Calculated properties

crystal & symmetry & system & method & remark & electron affinity [eV] & measured \\
\hline
rhombohedral ScSbSe2Te & R3m & isolated sheet, 1 layer thick & LDA & doubtful & 5.25 & - \\
(11-20)-oriented A-type yttria surface & P-3m1 & 5.5 Å slab & r²SCAN+D3(BJ)-ATM & - & 1.33 & Y2O3 (Ia-3): electron affinity 1.84 eV \\
(110)-oriented cubic CsKSe surface & F-43m & 8.5 Å slab & AM05 & - & 1.59 & - \\
InAl2P3 & Cmc21 & (100) surface, 17.9 Å film & r2SCAN & - & 3.86 & - \\
(001)-oriented rutile titanium dioxide surface & - & 5.9 Å slab & PBE+U & - & 3.70 & TiO2 (rutile, P42/mnm): electron affinity 3.9 eV (approximate) \\
(11-20)-oriented trigonal CaGaGeH surface & P3m1 & 10.4 Å slab & HSE06@PBE & - & 3.40 & - \\
(10-10)-oriented 2H-aluminum phosphide surface & - & 10.0 Å slab & LDA & - & 4.13 & - \\
(010)-oriented monoclinic ordered In0.75Ga0.25N surface & Cm & 5.2 Å slab & r2SCAN & - & 4.75 & - \\
(10-10)-oriented wurtzite silicon carbide surface & - & H-terminated 5.4 Å slab & PBE & - & 1.62 & - \\
(11-20)-oriented rhombohedral MgS2 surface & R-3m & 9.8 Å slab & vdW-DF-cx & - & 3.80 & - \\
(010)-oriented monoclinic ordered Mg0.75Cd0.25O surface & C2/m & 6.2 Å slab & PBEsol & - & 3.55 & - \\
(11-20)-oriented trigonal NbSiC2 surface & P3m1 & 4.8 Å slab & r2SCAN & - & 4.30 & - \\
3R-molybdenum disulphide & - & isolated sheet, number of layers: 4 & PBE+D3(BJ) & doubtful & 4.41 & MoS2 (P63/mmc): electron affinity 4 eV \\
cubic SnS2 (tin disulfide) & Fd-3m & (001) facet, 7.9 Å slab & HSE06@PBE & - & 4.83 & SnS2 (2H polytype, hexagonal layered, P-3m1): electron affinity 4.16 eV (single crystal, (001) face, 300 K, IPES and XPS secondary electron cut-off) \\
(010)-oriented monoclinic GeSi2N4 surface & P21/m & 7.5 Å slab & HSE06@PBE & - & 4.53 & - \\
antifluorite K2O & Fm-3m & (110) surface, 11.2 Å film & PBE & - & 1.43 & - \\
(010)-oriented orthorhombic Ge5Si surface & Imm2 & H-terminated 6.1 Å slab & PBE & - & 3.51 & - \\
(100)-oriented orthorhombic InGa2As3 surface & Imm2 & 10.2 Å slab & PBEsol & - & 4.18 & - \\
(110)-oriented orthorhombic InGa2P3 surface & Cmc21 & 11.7 Å slab & PBE & - & 3.79 & - \\
(11-20)-oriented trigonal ordered Sc0.5Ga0.5N surface & P3m1 & 8.4 Å slab & LAK & - & 2.38 & - \\
chloromagnesite (magnesium chloride) & - & isolated sheet, number of layers: 2 & HSE06@PBE & - & 1.87 & - \\
(110)-oriented thortveitite-type magnesium pyroarsenate surface & C2/m & 15.3 Å slab & PBE & - & 4.14 & - \\
CdSe (cadmium selenide) & - & thin film exposing the (10-10) face, about 8 Å thick, with tellurium in place of the outermost selenium & PBE & - & 4.11 & - \\
(001)-oriented monoclinic ordered Si0.5Ge0.5 surface & C2/c & H-terminated 9.6 Å slab & r2SCAN & - & 3.81 & - \\
cubic Cu2O (copper(I) oxide) & Pn-3m & (111) facet, 9.8 Å slab & HSE03 & - & 3.94 & Cu2O (cuprite, Pn-3m): electron affinity 3.1 eV (300 K, approximate) \\
(10-10)-oriented w-boron nitride surface & P63mc & 13.3 Å slab & PBE & - & 2.60 & BN (cubic, F-43m): electron affinity -0.3 eV \\
Ga2AsSb & R3m & (11-20) surface, 8.3 Å film & PBEsol & - & 4.00 & - \\
epsilon-indium monoselenide & P-6m2 & isolated sheet, number of layers: 3 & PBE+D3(BJ) & - & 4.71 & InSe (layered, R3m): electron affinity 4.45 eV (few layers) \\
GeBiInTe4 & R3m & sheet, 2 layers & r2SCAN & doubtful & 4.53 & - \\
Hf2SSe3 & Pm & sheet, 2 layers & r²SCAN+D3(BJ) & doubtful & 5.09 & - \\
SiO2 & C2221 & (110) surface, 8.8 Å film & SCAN & - & 4.04 & SiO2 (amorphous): electron affinity 0.9 eV (300 K, approximate) \\
chalcopyrite CuInS2 & I-42d & (110) surface, 5.9 Å film & PBE+D3 & - & 4.29 & CuInS2 (chalcopyrite, I-42d): electron affinity 4.04 eV \\